DFT results

| formula | space group | theory | V/N [Å3/atom] | experiment |
|---|---|---|---|---|
| SiO2 | C2/c | optB88-vdW | 14 | volume 17.22 Å³/atom (diffraction) |
| Pb2TiSnO6 | P4mm, #99 | rVV10 | 14 | - |